First-principles data

compound & symmetry & lab value & theory & computed bandgap [eV] \\
\hline
VScO4 & Cmcm, no. 63 & VScO4 (I41/amd): optical gap = 3.49 eV (77 K, lowest band of the luminescence excitation spectrum) & HSE06 hybrid DFT & 4.6 \\
MnCaO2Cl & C2/m, no. 12 & - & HSE06 hybrid DFT & 2.9 \\
MnRb2S3 & Cmce, no. 64 & - & HSE06 hybrid DFT & 0.7 \\
ThBa3S7 & Imm2, no. 44 & - & HSE06 hybrid DFT & 2.9 \\
ZrTaW & Imma & - & r2SCAN meta-GGA & 0.0 \\
Li2VC2O6 & P21/c, no. 14 & - & r²SCAN+U & 3.1 \\
V2UTlO8 & P-3m1, no. 164 & - & HSE06 hybrid DFT & 3.4 \\
CeB2O4Cl & P-1, no. 2 & - & HSE06 hybrid DFT & 4.6 \\
MgK2P2S6 & P21/c, no. 14 & - & HSE06 hybrid DFT & 4.2 \\
Cs3Ta2S11 & P21/c & - & HSE06 hybrid DFT & 2.7 \\
ZrIn2Br6 & P4/mnc, no. 128 & - & HSE06 hybrid DFT & 2.9 \\
C-type VP3O9 & Cc & - & HSE06 hybrid DFT & 3.3 \\
CsAu2AsS4 & I222 & - & HSE06 hybrid DFT & 2.2 \\
TlIBr & I4/mmm, no. 139 & - & HSE06 hybrid DFT & 2.3 \\
UHg2TlF6 & Fm-3m, no. 225 & - & r²SCAN+U & 2.3 \\
CoCrAs2 & Pmn21, no. 31 & - & r2SCAN meta-GGA & 0.0 \\